Simulation summary

DFT-LDA run on Zr2GeC MAX phase finished: mean atomic volume = 15.9 Å^3/atom
r2SCAN+D3(BJ) run on C3H5F5NNb (space group Pna21, #33) finished: mean atomic volume = 12.8 Å^3/atom
vdW-DF-cx run on MoZnO4 (space group I41/a, #88) finished: mean atomic volume = 11.0 Å^3/atom [experiment: MoZnO4 (P-1): volume 14.27 Å³/atom (diffraction)]
DFT (r2SCAN) run on layered perovskite RuSr2O4, at 5 GPa finished: mean atomic volume = 13.2 Å^3/atom [experiment: RuSr2O4 (I4/mmm) at ambient pressure: volume 13.60 Å³/atom (diffraction)]
hybrid DFT (HSE06) run on Pb4GeS2Se3 (space group R-3m, #166) finished: mean atomic volume = 26.8 Å^3/atom
SG4 run on Ga5N4P (space group I-4m2, #119) finished: mean atomic volume = 12.8 Å^3/atom
PET-OMAD-S (machine-learned potential) run on Zn4Pd (space group Immm, #71) finished: mean atomic volume = 13.8 Å^3/atom
DFT (r2SCAN) run on SnCd4Se5 (space group I4/mmm, #139) finished: mean atomic volume = 23.8 Å^3/atom
PET-MAD-S 1.6 (machine-learned potential) run on Cu4YCa (space group F-43m, #216) finished: mean atomic volume = 16.9 Å^3/atom
hybrid DFT (HSE06) run on AuSbAs (space group P213, #198), at 4 GPa finished: mean atomic volume = 21.7 Å^3/atom
r2SCAN+D3(BJ) run on ZnI2 (space group R-3m, #166) finished: mean atomic volume = 32.0 Å^3/atom
EAM (force field) run on L12 Cu3Au (space group Pm-3m, #221) finished: mean atomic volume = 13.2 Å^3/atom [experiment: volume 13.08 Å³/atom (diffraction)]
DFT (r2SCAN) run on Zr6PtSe2 (space group P-62m) finished: mean atomic volume = 20.2 Å^3/atom
DFT (PBEsol) run on CdTa8 (space group I4/mmm, #139) finished: mean atomic volume = 17.9 Å^3/atom
MACE-MPA-0 (machine-learned potential) run on Cu3Pd5 (space group P63/mcm, #193) finished: mean atomic volume = 14.7 Å^3/atom
DFT (r2SCAN) run on ordered TiGe0.4Si0.6 (space group P2/m, #10) finished: mean atomic volume = 14.9 Å^3/atom
PET-OMat-S (machine-learned potential) run on Li2PbGeS3Se (space group Cmm2), Cm order with 44% unlike pairs finished: mean atomic volume = 22.5 Å^3/atom
DFT-LDA run on Pt2NiAl4 (space group R-3m) finished: mean atomic volume = 14.4 Å^3/atom
DFT (PBEsol) run on HfZr6In (space group Amm2), +0.8% uniaxial strain along [001] finished: mean atomic volume = 22.0 Å^3/atom
mBEEF run on Sn4CdPbS6 (space group P2/m, #10), at 6 GPa finished: mean atomic volume = 22.4 Å^3/atom
DFT (PBEsol) run on CsTe (space group P-62m, #189), at 0.5 GPa finished: mean atomic volume = 48.9 Å^3/atom
SevenNet-l3i5 (machine-learned potential) run on Pd3Ni3Co2 (space group P2/m, #10), -2% uniaxial strain along [010] finished: mean atomic volume = 12.6 Å^3/atom
rev-vdW-DF2 run on Sn2Ag2Ca3P4 (space group P-3m1, #164) finished: mean atomic volume = 23.5 Å^3/atom
SevenNet-0 (machine-learned potential) run on FeLaBaAsO6 (space group Cm, #8) finished: mean atomic volume = 12.9 Å^3/atom
DFT (PBEsol) run on ZnCd2S2Se (space group P3m1, #156), at 4.5 GPa finished: mean atomic volume = 22.3 Å^3/atom
PET-OMat-S (machine-learned potential) run on Pd8Zn2P (space group C2/m) finished: mean atomic volume = 15.1 Å^3/atom
DFT (r2SCAN) run on Ru2Sr3O7 (space group I4/mmm, #139), -1% biaxial strain in the (110) plane finished: mean atomic volume = 13.0 Å^3/atom [experiment: unstrained Ru2Sr3O7 (I4/mmm): volume 12.96 Å³/atom (diffraction)]
DFT (PBEsol) run on Al3N2As (space group I-4m2, #119) finished: mean atomic volume = 13.7 Å^3/atom
MACE-MPA-0 (machine-learned potential) run on Mn3C (space group Pnma, #62) finished: mean atomic volume = 9.2 Å^3/atom
DFT (PBEsol) run on SnAsO4 (space group I-4m2, #119) finished: mean atomic volume = 13.0 Å^3/atom
r2SCAN+rVV10 run on Mg4CdSeTe4 (space group Imm2, #44) finished: mean atomic volume = 32.1 Å^3/atom
DFT (PBEsol) run on Al8Ru5CoPt2 (space group I4/mmm, #139), -1% biaxial strain in the (100) plane finished: mean atomic volume = 13.0 Å^3/atom